{"compound": "Ga6S7", "space_group": "P21/m", "method": "HSE06@PBE", "remark": "doubtful: the step to a band edge, which was taken from another method's bands, may not hold here", "calculated direct band gap [eV]": 0.603}
{"compound": "Zn4Se2STe", "space_group": "Pm", "system": "+1.5% biaxial strain in the (010) plane", "method": "PBE+D4", "calculated direct band gap [eV]": 0.624}
{"compound": "fluoroperovskite cesium calcium fluoride", "method": "r2SCAN0", "calculated direct band gap [eV]": 10.58}
{"compound": "Hg3Zn3SeTe5", "space_group": "P3m1, #156", "system": "+1% biaxial strain in the (0001) plane", "method": "hybrid DFT (HSE06)", "calculated direct band gap [eV]": 0.551}
{"compound": "ordered Ga0.5Al0.5N", "space_group": "R-3m, #166", "system": "-2% biaxial strain in the (0001) plane", "method": "DFT (PBEsol)", "calculated direct band gap [eV]": 3.049}
{"compound": "WMoS3Se", "space_group": "Cm, #8", "system": "+2.25% shear strain between [001] and [010]", "method": "PBE0@PBE", "calculated direct band gap [eV]": 2.856}
{"compound": "ordered Ga1.5Al0.5S3", "space_group": "Cm, #8", "method": "HSE06@PBE", "calculated direct band gap [eV]": 2.052}
{"compound": "Mg2AsCl", "space_group": "P3m1", "system": "-2.4% biaxial strain in the (0001) plane", "method": "HSE06@PBE", "calculated direct band gap [eV]": 1.788}
{"compound": "cubic strontium hafnate", "system": "at 3 GPa", "method": "DFT (PBE)", "calculated direct band gap [eV]": 4.075, "measured": "SrHfO3 (Pnma): band gap = 6.1 eV (film, spectroscopic ellipsometry)"}
{"compound": "CeOTe", "space_group": "F-43m", "method": "r2SCAN+D3(BJ)", "calculated direct band gap [eV]": 0.908}
{"compound": "ordered PbSe0.5Te0.5", "space_group": "P-4m2, #115", "method": "hybrid DFT (HSE06)", "calculated direct band gap [eV]": 1.295, "measured": "PbSe0.5Te0.5 (alloy, Fm-3m): band gap = 0.3 eV (300 K, optical gap)"}
{"compound": "BaZrO2Cl2", "space_group": "P4mm, #99", "system": "at 4 GPa", "method": "DFT (LDA)", "calculated direct band gap [eV]": 1.782}
{"compound": "Mg2Si (magnesium silicide)", "space_group": "Fm-3m, #225", "method": "r2SCAN+D3(BJ)", "calculated direct band gap [eV]": 2.496, "measured": "smallest direct gap = 2.17 eV (roughly, at 77 K, by reflectivity)"}
{"compound": "NaLiBi2O6", "space_group": "R3, #146", "method": "revPBE", "calculated direct band gap [eV]": 1.439}
{"compound": "h-BN", "space_group": "P63/mmc", "system": "+2% uniaxial strain along [11-20]", "method": "LDA (VWN)", "calculated direct band gap [eV]": 3.344, "measured": "BN (hexagonal (h-BN), P63/mmc): smallest direct gap = 6.4 eV (film, 300 K, photocurrent spectroscopy)"}
{"compound": "HfZr2TiO8", "space_group": "Pm", "system": "-1.5% biaxial strain in the (010) plane", "method": "PBEsol+U", "calculated direct band gap [eV]": 3.204}
{"compound": "zinc-blende tin carbide", "space_group": "F-43m, #216", "system": "+0.8% uniaxial strain along [110]", "method": "HSE06@PBE", "calculated direct band gap [eV]": 1.478}
{"compound": "ordered Ga1.5Al0.5O3", "space_group": "Cm, #8", "system": "-2.25% biaxial strain in the (010) plane, other dimensions held", "method": "DFT (PBEsol)", "calculated direct band gap [eV]": 3.139, "measured": "Ga1.5Al0.5O3 (alloy, monoclinic beta, C2/m): band gap = 5.15 eV (film, XPS energy loss onset)"}
{"compound": "CdI2", "system": "sheet, +2.25% biaxial strain in its plane", "method": "hybrid DFT (HSE06)", "calculated direct band gap [eV]": 3.755}
{"compound": "HfPbGeSiO8", "space_group": "P-1", "method": "DFT (r2SCAN)", "calculated direct band gap [eV]": 1.761}
{"compound": "AlIn3N4", "space_group": "Pm-3m", "system": "on the lattice of ScIn3N4", "method": "DFT (r2SCAN)", "calculated direct band gap [eV]": 1.481}
{"compound": "ilmenite-type zinc metasilicate", "space_group": "R-3, #148", "method": "DFT (LDA)", "calculated direct band gap [eV]": 3.868}
{"compound": "YAl3O6", "space_group": "C2/m, #12", "method": "HSE06@PBE", "calculated direct band gap [eV]": 6.133}
{"compound": "GaBNP", "space_group": "P-6m2", "system": "+0.8% uniaxial strain along [11-20]", "method": "DFT (r2SCAN)", "calculated direct band gap [eV]": 0.644}
{"compound": "AgSbNb2O7", "space_group": "I-4m2, #119", "system": "at 2.5 GPa", "method": "r2SCAN+rVV10", "calculated direct band gap [eV]": 1.377}
{"compound": "Au2PbS3", "space_group": "Cc, #9", "system": "+1% uniaxial strain along [010], other dimensions held", "method": "optB86b-vdW", "calculated direct band gap [eV]": 0.312}
{"compound": "Pb2BiNbO6", "space_group": "Amm2, #38", "system": "-2% biaxial strain in the (010) plane", "method": "RPBE", "remark": "doubtful: it relaxed to a cell whose proportions differ from the given one's by over 8%", "calculated direct band gap [eV]": 2.095}
{"compound": "HfSi2O6", "space_group": "C222", "method": "AM05", "calculated direct band gap [eV]": 5.343}
{"compound": "Ag4TiSe2S2", "space_group": "P-42_1m, #113", "method": "hybrid DFT (HSE06)", "calculated direct band gap [eV]": 2.432}
{"compound": "rutile titanium dioxide", "space_group": "P4_2/mnm, #136", "system": "+1.5% biaxial strain in the (001) plane", "method": "PBE0", "calculated direct band gap [eV]": 4.039, "measured": "unstrained TiO2 (rutile, P42/mnm): smallest direct gap = 3.2 eV"}
{"compound": "ordered Zn0.5Hg0.5S", "space_group": "R3m, #160", "method": "PBE0@PBE", "calculated direct band gap [eV]": 2.010}
{"compound": "rhombohedral barium titanate", "method": "GW (G₀W₀@PBE)", "calculated direct band gap [eV]": 4.206, "measured": "BaTiO3 (tetragonal, P4mm): smallest direct gap = 3.13 eV (single crystal, 298 K, from k^2 extrapolation, optical absorption edge)"}